First-principles data

## Ag2S4O13 (C2), start: r²SCAN
GW (G0W0 from r2SCAN) results
calculated E_gap: 6.40 eV

## Cs2SnI4 (Cmce)
r2SCAN+rVV10 results
calculated E_gap: 1.05 eV

## strontium tantalum oxynitride (Cc)
HSE06 hybrid DFT results
calculated E_gap: 2.43 eV
experimental value: SrTaO2N (alloy, I4/mcm): band gap = 2.16 eV (diffuse reflectance)

## CuPS (Cmc21)
HSEsol results
calculated E_gap: 1.77 eV